Calculated properties

- anti-CdCl2-type Cs2O (space group R-3m): DFT-PBEsol atomic volume 34 Å3/atom [measured: volume = 33.10 Å³/atom (diffraction)]
- tetragonal SiAs2O4 (space group P4_2/m): DFT-r2SCAN atomic volume 20 Å3/atom
- tetragonal MnRhPdIn (space group I-4m2): r²SCAN+rVV10 atomic volume 15 Å3/atom
- L12 Fe3Pt: DFT-PBEsol atomic volume 12 Å3/atom [measured: volume = 12.97 Å³/atom (diffraction)]
- triclinic MoNCl3 (space group P-1): r²SCAN+rVV10 atomic volume 24 Å3/atom [measured: volume = 24.49 Å³/atom (diffraction)]
- tetragonal Li3VS4 (space group I-42m): DFT-r2SCAN atomic volume 21 Å3/atom
- tetragonal CoTi4Te4 (space group I4/m): DFT-PBEsol atomic volume 20 Å3/atom
- alpha-K2AgF4: DFT-r2SCAN atomic volume 18 Å3/atom [measured: volume = 17.95 Å³/atom (200 K, diffraction)]
- cubic Ba2NiUO6 (space group Fm-3m): DFT-r2SCAN atomic volume 14 Å3/atom
- monoclinic AgMoF8 (space group P2_1): r²SCAN+U atomic volume 17 Å3/atom
- NaMnSi2O6 clinopyroxene: r²SCAN+rVV10 atomic volume 10 Å3/atom [measured: volume = 10.60 Å³/atom (diffraction)]
- tetragonal Zr2Ru (space group I4/mcm): DFT-r2SCAN atomic volume 20 Å3/atom
- MgHfO3 (space group R-3): DFT-r2SCAN atomic volume 11 Å3/atom
- hexagonal UFeGa (space group P-62m): DFT-r2SCAN atomic volume 17 Å3/atom
- KIrCl2F4 (space group P42/mcm): DFT-r2SCAN atomic volume 21 Å3/atom
- hexagonal ThPtGe (space group P6_3mc): DFT-HSE06 atomic volume 22 Å3/atom
- rhombohedral SiO2 (space group R32): DFT-r2SCAN atomic volume 19 Å3/atom [measured: SiO2 (P3121): volume = 12.56 Å³/atom (diffraction)]
- tetragonal K4CuO4 (space group I-4): DFT-r2SCAN atomic volume 20 Å3/atom
- monoclinic CuVF8 (space group C2/m): r²SCAN+U atomic volume 14 Å3/atom
- triclinic LiMgBeH5 (space group P-1): DFT-r2SCAN atomic volume 9 Å3/atom
- cubic LuNi4Cd (space group F-43m): DFT-PBE atomic volume 14 Å3/atom
- Ta3Co2B5 (space group C2/m): DFT-PBE atomic volume 10 Å3/atom
- hexagonal Pr2Dy3Au4 (space group P6_3/mcm): DFT-r2SCAN atomic volume 26 Å3/atom
- monoclinic Na9Sm6NbO16 (space group P2/m): DFT-r2SCAN atomic volume 14 Å3/atom